Computed values

rock salt YS (Fm3̄m) by rev-vdW-DF2 → energy of formation -2.2 eV per atom
hexagonal YAlO₃ by r2SCAN0 → energy of formation -3.6 eV per atom [experiment: YAlO3 (perovskite, Pnma): formation enthalpy -1813.4 kJ/mol, or -3.7589 eV/atom (298 K)]
zircon-type LuPO₄ (I4₁/amd) by r2SCAN → energy of formation -3.3 eV per atom [experiment: formation enthalpy -1956 kJ/mol (powder, 298.15 K, oxide-melt solution calorimetry)]
KCu₃S₂ (C2/m) by BLYP (remark: it relaxed far from the starting structure) → energy of formation -0.5 eV per atom